ZnCN2 (zinc carbodiimide) (space group R-3m, #166), -2.4% equibiaxial strain in (11-20) by PBEsol+U -> average volume per atom 9.9 Å³ per atom; vs lab value: unstrained ZnCN2 (I-42d): volume 13.16 Å³/atom (293 K, diffraction)
Ca2CuAuN (space group P4/mmm, #123) by PBEsol -> average DOS within approximately ±0.2 eV of the Fermi level 0.432 states/eV per atom, Voigt–Reuss–Hill shear modulus 41.30 GPa, Young's modulus (Voigt–Reuss–Hill average) 105.5 GPa, elastic tensor component C11 137.6 GPa, elastic tensor component C12 28.37 GPa, elastic tensor component C13 48.57 GPa
LuCu4Ga (space group Cmmm, #65) by LDA (VWN) -> theoretical energy band gap 0.00 eV
Ta2Pd (space group P4/nmm) by PBEsol -> average DOS within approximately ±0.2 eV of the Fermi level 0.796 states/eV per atom, Voigt–Reuss–Hill shear modulus 75.77 GPa, Young's modulus (Voigt–Reuss–Hill average) 203.6 GPa, elastic tensor component C11 283.7 GPa, elastic tensor component C12 195.9 GPa, elastic tensor component C13 175.1 GPa
Sr2GaO4 (space group I4/mmm), on the lattice of Sr2AlO4 by PBEsol (remark: doubtful) -> intrinsic resistivity at 300 K 104.8 micro-ohm cm
Rh2ZnGe (space group P4/mmm, #123) by HSE12s -> average volume per atom 13.4 Å³ per atom
SnSi3 (space group P-3m1, #164), at 6 GPa by r2SCAN -> min. optical phonon freq. at Γ (imag. as negative) 47.57 cm⁻¹, κ_l,avg (300 K) 46.69 W/mK, lattice thermal conductivity perpendicular to the c axis at 300 K 55.13 W/mK, phonon thermal conductivity along the c-axis at 300 K 29.80 W/mK, lattice thermal conductivity (κ_xx + κ_yy + κ_zz)/3 at 300 K with one isotope per element 51.80 W/mK
InCu3O2 (space group R-3m, #166), at 10 GPa by r2SCAN -> average volume per atom 13.8 Å³ per atom